Compound & Symmetry & Case & Method & Remark & Result & lab value \\
\hline
CdI2-type HfSe$_{2}$ & - & +0.8% uniaxial strain along [11-20] & PET-MAD-S 1.6+D3(BJ) (machine-learned potential) & - & lowest optical-branch frequency at the BZ center (negative for an imaginary mode) 111.0 1/cm & - \\
LaYTa$_{2}$O$_{8}$ & No. 3 & - & MACE-MPA-0 (machine-learned potential) & without LO-TO splitting & highest phonon wavenumber at q = 0 (without LO–TO splitting) 763 1/cm & - \\
MgCdZn2O4 & Cm & - & PBE & - & average volume per atom 13 A^3/atom & - \\
Pb4S2SeTe & Pm & +1.5% biaxial strain in the (100) plane & rev-vdW-DF2 & - & a-axis lattice constant 4.327 Å; b lattice parameter 4.422 Å; c 12.58 Å; crystal density 7.585 g/cc; average nearest-neighbour interatomic distance 2.927 Å; minimum first-shell distance around S 2.833 Å & - \\
Ba$_{4}$MgCdSn$_{2}$ & No. 166 & - & r²SCAN & - & formation enthalpy -0.5 eV atom⁻¹ & - \\
Ba$_{2}$HfO$_{4}$ & No. 139 & at 12 GPa & PBE & - & a-axis lattice constant 4.078 Å; c 13.19 Å; crystal density 7.827 g/cc; average nearest-neighbour interatomic distance 2.200 Å; maximum first-shell Ba–neighbour separation r$_{max}$ 2.886 Å; volume change -8.412 % & - \\
K$_{3}$TaNb$_{2}$O$_{9}$ & No. 65 & - & MACE-MPA-0 (machine-learned potential) & - & formation enthalpy -2.7 eV atom⁻¹ & - \\
PtCu & No. 221 & at 12 GPa & r²SCAN & - & density of states N(E) averaged over approximately E$_{F}$ ± 0.2 eV 0.954 states/eV per atom; ⟨v$_{F}$⟩ 3.399 10⁵ m/s & - \\
TiVO3 & R3c & -2.4% biaxial strain in the (11-20) plane & PBE & - & magnetization M 0.3 μB/atom & - \\
WMn$_{3}$Co$_{4}$P$_{4}$ & No. 6 & - & SevenNet-0 (machine-learned potential) & - & average volume per atom 12 A^3/atom & - \\
rocksalt HoBi & - & - & rev-vdW-DF2+U & - & average volume per atom 32 A^3/atom & volume = 30.20 Å³/atom (diffraction) \\
B2 AuMg & No. 221 & +1.2% uniaxial strain along [001] & PBE & - & average volume per atom 18 A^3/atom & unstrained AuMg (Pm-3m): volume = 17.48 Å³/atom (diffraction) \\
FeCo$_{3}$B$_{4}$ & No. 6 & - & PET-OMat-S (machine-learned potential) & - & formation enthalpy -0.4 eV atom⁻¹ & - \\
CsCl-type RhIn & Pm-3m & - & r²SCAN & - & average volume per atom 17 A^3/atom & volume = 16.32 Å³/atom (diffraction) \\
Hf8N5 & P-4m2 & +3.6% uniaxial strain along [001] & PBEsol & - & density of states N(E) averaged over approximately E$_{F}$ ± 0.4 eV 0.425 states/eV per atom; applied uniaxial stress (σ > 0 for tension) 10.05 GPa & - \\
wurtzite BeO & P63mc & +0.8% uniaxial strain along [0001] & HSE06@PBE & - & computed band gap E$_{g}$ 9.5 eV & unstrained BeO (P63mc): band gap = 10.6 eV \\